Calculated properties

SnSi5 (tin silicide) in I-4m2, uniaxial strain ∥ [110]: +2.4% by r2SCANh → calculated electronic band gap 0.8 eV
intermetallic Co3Ni5 in P2/m by HSE06 (remark: doubtful: the cell isn't fully relaxed) → calculated electronic band gap 0.0 eV
GaAgCsFrF6 in F-43m by PBEsol → calculated electronic band gap 2.5 eV
Nb2Zr2CO3 in Cmmm, lattice parameters set to Zr2Nb2CN3 values by HSEsol → calculated electronic band gap 0.0 eV
YScAl2N4 (yttrium scandium aluminum nitride) in P2/m, +1.2% equibiaxial strain in (001) by evGW0@r2SCAN → calculated electronic band gap 1.7 eV
TiS3 in P21/m by HSE06+D3 → calculated electronic band gap 1.1 eV; vs expt.: band gap 1.0 eV
CaCo2O6 (calcium cobalt oxide) in P-31m, uniaxial strain ∥ [11-20]: +2.25% by r2SCAN+rVV10 → calculated electronic band gap 0.0 eV
Al3InPAs3 in Pmm2, at a pressure of 2 GPa by LDA → calculated electronic band gap 1.1 eV
AgInSe2 in R-3m, +1.5% biaxial strain in the (11-20) plane by optB88-vdW → calculated electronic band gap 0.0 eV; vs expt.: unstrained AgInSe2 (chalcopyrite, I-42d): band gap 1.25 eV
ordered TiS1.5Se0.5 in P-3m1, lattice parameters set to Hf2S3Se values by r2SCAN+D3(BJ) → calculated electronic band gap 0.3 eV
BeSO4 in I-4 by HSE06 → calculated electronic band gap 9.0 eV
intermetallic Mn5Al in P4/mmm by HSE06 (remark: doubtful) → calculated electronic band gap 0.0 eV